ErCo3B2 (P6/mmm): theory against experiment

### Lattice constant c
| source | value | notes |
|---|---|---|
| GGA-PBEsol | 2.943 Å | calculated |
| measured | 3.023 Å | X-ray diffraction |
| measured | 3.024 Å | diffraction |
| measured | 3.029 Å | 298 K |

### Volume
| source | value | notes |
|---|---|---|
| GGA-PBEsol | 10.4 Å³/atom | calculated |
| PET-OMat-S (machine-learned potential) | 10.74 Å³/atom | calculated |
| r²SCAN | 10.54 Å³/atom | calculated |
| measured | 10.94 Å³/atom | diffraction |

### Lattice constant a
| source | value | notes |
|---|---|---|
| GGA-PBEsol | 4.948 Å | calculated |
| measured | 5.004 Å | X-ray diffraction |
| measured | 5.005 Å | 298 K |
| measured | 5.006 Å | diffraction |
| measured | 5.003 Å | 298 K |